Calculated properties

Q: What does rev-vdW-DF2 give for ScInSe3 (P21/m)?
A: The formation energy per atom is -1.13 eV per atom.

Q: What does DFT (PBEsol) give for LiYAuAl (F-43m)?
A: The softest optical mode frequency at q = 0 (negative if unstable) is 142.5 cm-1 and the refractive index difference n$_e$ − n$_o$ is 0.000.

Q: What does hybrid DFT (HSE06) give for InAl$_2$BAs$_4$ (Amm2) (fixed InAl$_2$BP$_4$ cell)?
A: The calculated smallest valence-to-conduction band gap at the same k-point is 0.707 eV.

Q: What does DFT (LDA) give for Y3CuSnSe7 (P63, no. 173) (on the lattice of La3CuSnSe7)?
A: The calculated energy gap is 1.29 eV.

Q: What does SCAN give for AlB3NAs3 (Pm) (remark: doubtful: it includes the strain energy of another functional's geometry)?
A: The formation energy per atom is 0.18 eV per atom.

Q: What does DFT (r2SCAN) give for Ba2YAu5S6 (C2/m)?
A: The electron effective mass m* is 0.48 mₑ.

Q: What does vdW-DF3-opt1 give for AlSeI (C2/m)?
A: The average volume per atom is 31.1 A^3/atom.

Task: estimate the PET-OMAD-S (machine-learned potential) result for HfSnTe4 (I-4) (remark: doubtful).
Answer: average lattice thermal conductivity at 300 K 0.222 W/(m·K), lattice thermal conductivity perpendicular to the c axis at 300 K 0.209 W/(m·K), c-axis phonon thermal conductivity κ$_{ph}$ at T = 300 K 0.248 W/(m·K) and average κ$_L$ at 300 K (isotopically pure) 0.221 W/(m·K)

Task: estimate the DFT (LDA) result for BaCdGa$_3$ (F222).
Answer: density of states N(E) averaged over approximately E$_F$ ± 0.4 eV 0.339 states/eV per atom

Task: estimate the DFT (r2SCAN) result for WTiC$_2$ (P31m).
Answer: cell parameter a 5.195 Å, lattice constant c 5.777 Å, density ρ 9.435 g/cm3 and mean nearest-neighbour (NN) spacing 2.084 Å

Q: What does hybrid DFT (HSE06) give for RbSrRhF$_6$ (P312)?
A: The calculated smallest valence-to-conduction band gap at the same k-point is 4.497 eV.

Q: What does evGW@r2SCAN give for Si7Ge9 (P3m1)?
A: The calculated energy gap is 0.66 eV.

Q: What does DFT (PBEsol) give for TiNbO4 (I-4m2) (-2% uniaxial strain along [001]) (remark: without LO-TO splitting)?
A: The highest-frequency Γ mode without LO–TO splitting is 591 cm-1.

Q: What does MS-PBEl give for Ta$_5$Al (Cmmm)?
A: The calculated energy gap is 0.00 eV.

Task: estimate the DFT (PBEsol) result for RbKSeS (P3m1).
Answer: bulk modulus B$_0$ 17 GPa

Task: estimate the r2SCAN+rVV10 result for hexagonal Mn$_3$Ge.
Answer: net magnetization 2.61 μ_B/atom
Experiment gives Mn3Ge (D0_22, I4/mmm) a saturation moment per atom of 0.23 μB (298 K, composition Mn3.4Ge).

Q: What does DFT (LDA) give for ZrRu2Sn (Fm-3m)?
A: The density of states N(E) averaged over approximately E$_F$ ± 0.2 eV is 0.110 states/eV per atom.

Q: What does PBE0-1/3 give for C-type lutetium pyrosilicate (P = 4 GPa)?
A: The calculated energy gap is 8.20 eV.
Experiment gives Lu2Si2O7 (C2/m) at ambient pressure an optical gap of 7.15 eV (10 K, exciton peak in synchrotron VUV luminescence excitation).

Q: What does DFT (r2SCAN) give for MgHg$_5$Se$_4$Te$_2$ (P3m1) (ε$_{biax}$ = +1% in the (0001) plane)?
A: The average volume per atom is 31.4 A^3/atom.

Q: What does vdW-DF-cx give for Ba$_2$AuO$_3$ (Immm)?
A: The average volume per atom is 18.0 A^3/atom.

Task: estimate the hybrid DFT (HSE06) result for Pb$_2$SnS$_2$Te (P$\bar{3}$m1).
Answer: calculated energy gap 0.57 eV

Task: estimate the DFT (PBEsol) result for PdGe2 (Pnnm).
Answer: density of states N(E) averaged over approximately E$_F$ ± 0.2 eV 0.342 states/eV per atom, isotropically averaged Drude plasma energy 5.217 eV and mean ρ$_0$ × λ over crystal directions 13.69 10⁻¹⁶ Ω m²

Task: estimate the DFT (PBEsol) result for arsenic trioxide (As$_2$O$_3$) (Fdd2).
Answer: low-frequency dielectric constant 6.3
As measured, As2O3 (senarmontite type, Fd-3m) has a static permittivity of 3.3.

Q: What does hybrid DFT (HSE06) give for Ba$_2$Fe$_2$Rh$_2$As$_3$P (C2)?
A: The average volume per atom is 19.9 A^3/atom.

Q: What does DFT (r2SCAN) give for white tin (tin)?
A: The cell parameter a is 5.866 Å, the lattice constant c is 3.205 Å, the density ρ is 7.150 g/cm3, the mean nearest-neighbour (NN) spacing is 3.040 Å, the shortest Sn–neighbor distance in the first coordination shell is 3.040 Å and the maximum first-shell bond length around tin is 3.205 Å.
Measurements on it find a = 5.831 Å (β tetragonal) and a density of 7.3 g/cm³ (white tin, 293 K).

Task: estimate the DFT (r2SCAN) result for rock-salt barium oxide (ε$_{biax}$ = +1% in the (110) plane).
Answer: average volume per atom 21.5 A^3/atom

Q: What does DFT (r2SCAN) give for Sn$_3$SeTe$_2$ (C2/c) (fixed Pb$_3$SeTe$_2$ cell)?
A: The mean nearest-neighbour (NN) spacing is 3.060 Å and the Sn-site bond length averaged over the 6 nearest neighbours is 3.214 Å.

Task: estimate the HSE06+D3(BJ) result for Y$_4$Ge$_2$Br$_3$Cl (Cm).
Answer: formation energy per atom -1.84 eV per atom

Task: estimate the hybrid DFT (HSE06) result for TiV$_2$RuN$_2$ (Imm2).
Answer: formation energy per atom -0.85 eV per atom

Task: estimate the DFT (PBEsol) result for SrIn2P2 (R-3m).
Answer: average volume per atom 25.7 A^3/atom
Experiment gives SrIn2P2 (P63/mmc) a volume of 25.86 Å³/atom (90 K, diffraction).

Q: What does PET-OMat-S (machine-learned potential) give for γ'-MoC (P63/mmc) (at 4 GPa) (remark: without LO-TO splitting)?
A: The highest-frequency Γ mode without LO–TO splitting is 721 cm-1.

Q: What does DFT (r2SCAN) give for Na$_2$SiN$_2$ (C2/m) (fixed Na$_2$CN$_2$ cell)?
A: The softest optical mode frequency at q = 0 (negative if unstable) is 55.02 cm-1, the ⟨ε$_∞$⟩ is 4.384 and the zero-frequency electronic refractive index (directional average) is 2.094.